Simulation summary

At the MS2 level, Ti2N in P-3m1 shows a density of states within about 0.2 eV of the Fermi level of 0.964 states/eV per atom and a mean Fermi velocity of 2.263 10⁵ m/s.
According to PBE0, hexagonal Na3Bi in P63/mmc has a calculated band gap of 0.86 eV. Experiment gives Na3Bi (bilayer (two triple layers), (001) oriented, P63/mmc) a band gap of 0.41 eV (few layers, film, 2 layers, 5 K, scanning tunnelling spectroscopy).
According to PBE+D3(BJ), monoclinic niobium tungsten sulfide (NbWS4) in Cm ([001], [010] shear strain component = +1.8%) has a mean distance to the nearest neighbour of 2.414 Å, a shortest distance from S to its first shell of neighbours of 2.406 Å and a longest distance from S to its first shell of neighbours of 2.464 Å.
According to PBE+D3, tetragonal intermetallic AgCuCd2 in P4/mmm has a density of states within about 0.2 eV of the Fermi level of 0.273 states/eV per atom and a mean Fermi velocity of 12.04 10⁵ m/s.
At the PBE+D3 level, rhombohedral GaAlPSb in R3m (with the lattice vectors of GaAlAsSb) shows a density of states within about 0.2 eV of the Fermi level of 0.044 states/eV per atom.
At the DFT-PBE level, hexagonal ordered Ge1.5Si1.5N4 in P-6 (uniaxially strained by +2% along [0001]) shows a calculated band gap of 2.75 eV.
According to DFT-PBE, a sheet of SnPt3S2Se6 (+1.6% uniaxial strain along a shortest lattice vector) has a transverse strain in the plane of -0.368 %.
At the WC level, a 2D slab of platinum sulfide (PtS2) shows an ionization energy of 6.35 eV.
At the DFT-PBEsol level, WMoO6 in P4mm (at 6 GPa) shows a lowest optical phonon at the zone centre (negative if imaginary) of -306.9 cm⁻¹.
According to DFT-PBEsol, rhombohedral Sb in R-3m (uniaxially strained by -1.2% along [0001]) has a volume of 29.7 Å³ per atom. Experimentally, unstrained Sb (R-3m) has a volume of 30.20 Å³/atom (diffraction).
According to DFT (LDA), Cu2InGaO4 in C2/m (+2% uniaxial strain along [001], other dimensions held) (remark: doubtful) has a hole mass (harmonic mean over directions) of 2.412 m_e.
According to optB88-vdW, trigonal tantalum tin selenide (TaSnSe4) in P-3m1 has a calculated band gap of 0.00 eV.
According to DFT-r2SCAN, tetragonal lithium barium vanadium oxide (LiBaV2O6) in P4/mmm has a largest spin moment on one atom of 0.620 μB.
According to DFT-r2SCAN, cubic lanthanum titanium oxide (La2Ti2O7) in Fd-3m (with the lattice vectors of La2Hf2O7) has a mean distance to the nearest neighbour of 2.123 Å and a mean distance from the Ti site to its 6 nearest neighbours of 2.046 Å.
At the DFT-PBE level, hexagonal titanium sulfide (TiS) in P63/mmc shows a volume of 14.9 Å³ per atom. As measured, it has a volume of 15.18 Å³/atom (diffraction).
At the DFT-PBE level, orthorhombic zirconium tin sulfide (ZrSnS4) in Imma shows a formation energy of -0.90 eV per atom.
At the DFT-PBE level, SnBiSbS4 in I-4m2 (at 2 GPa) shows a change in volume of -3.554 %.
At the DFT-PBEsol level, tetragonal Ca2SbF in P4/mmm shows an elastic constant C44 of 28.67 GPa, a Poisson's ratio (Hill average) of 0.218, a longitudinal speed of sound in a polycrystal of 4.986 km/s, a transverse speed of sound in a polycrystal of 2.995 km/s and an elastic Debye temperature of 341.4 K.
According to GFN1-xTB (tight binding), zinc-blende Si0.5Sn0.5 has a Vickers hardness (empirical estimate) of 3.635 GPa, a longitudinal speed of sound in a polycrystal of 4.647 km/s, a transverse speed of sound in a polycrystal of 2.329 km/s and an elastic Debye temperature of 257.8 K.
According to WC, tetragonal titanium molybdenum nitride (TiMoN) in I-4m2 (+1.6% (001) biaxial strain) has a density of states within about 0.2 eV of the Fermi level of 0.571 states/eV per atom.
At the revPBE level, a 2D slab of platinum selenide (PtSe2) (under an in-plane biaxial strain of +4.8%) shows an electron affinity of 4.61 eV.
According to DFT-PBE, cubic intermetallic Co2FeAl in Fm-3m has a volume of 11.6 Å³ per atom.
According to DFT-r2SCAN, hexagonal titanium molybdenum nitride (TiMoN2) in P-6m2 (-1.5% (0001) biaxial strain) has a density of states within about 0.2 eV of the Fermi level of 0.491 states/eV per atom, an energy relative to the unstrained cell of 5.669 meV/atom and a mean in-plane stress, positive in tension of -6.255 GPa.
According to rSCAN, monoclinic ZrGeSiO6 in P2 has a calculated band gap of 5.16 eV.
At the DFT-PBEsol level, trigonal AgInPCl in P3m1 shows a calculated smallest direct gap of 0.860 eV.
According to DFT-r2SCAN, CuCdScO3 in P3m1 has a formation energy of -1.93 eV per atom.
At the HSE06@PBE level, orthorhombic ordered GaTe0.75S0.25 in Cmmm (remark: doubtful: the step to a band edge, which was taken from another method's bands, may not hold here) shows a calculated band gap of 0.55 eV.
At the DFT-PBEsol level, tetragonal hafnium zirconium tantalum oxide (HfZr2TaO8) in P-4m2 shows a formation energy of -3.28 eV per atom.
According to GFN1-xTB (tight binding), In6GaAlN8 in P3m1 has a volume of 16.0 Å³ per atom.
At the DFT-r2SCAN level, orthorhombic iron nickel boride (FeNiB2) in Amm2 (uniaxial strain ∥ [010]: +2%, transverse dimensions constant) shows a density of states within about 0.2 eV of the Fermi level of 0.267 states/eV per atom, a mean Fermi velocity of 4.514 10⁵ m/s, a spin polarisation near the Fermi level of 15.56 % and a largest spin moment on one atom of 1.526 μB.
According to DFT-PBE, NiAs-type CrSb in P63/mmc (at 5 GPa) has a density of states within about 0.2 eV of the Fermi level of 0.570 states/eV per atom, a spin polarisation near the Fermi level of 20.15 % and a largest spin moment on one atom of 2.338 μB. Experiment gives CrSb (hexagonal, P63/mmc) at ambient pressure an ordered moment of 2.7 μB (for Cr, neutron diffraction).
At the GW (G0W0@PBE) level, Hf2PtNiGe2 in P-4m2 (+1% biaxial strain in the (001) plane) shows a calculated band gap of 0.77 eV.